Computed values

| crystal | space group | case | measured | method | result |
|---|---|---|---|---|---|
| Li4Cl3Br | R-3m | (11-20) surface, 5.6 Å film | - | PBE | surface energy σ 0.32 J m-2 |
| B1 NaF | - | - | shear modulus 31 GPa (rocksalt), Young's modulus 79.01 GPa (single crystal), C11 97 GPa (cubic, single crystal, 298 K), C12 23.8 GPa, C44 28.1 GPa (295 K), Poisson's ratio 0.233 (298 K, adiabatic, Hill average of single-crystal elastic constants, ultrasonic) | PET-MAD-S 1.6 (machine-learned potential) | G_Hill 34.12 GPa; Young's modulus (Voigt–Reuss–Hill average) 84.43 GPa; C11 118.9 GPa; C12 20.84 GPa; C44 26.68 GPa; ν_VRH 0.237 |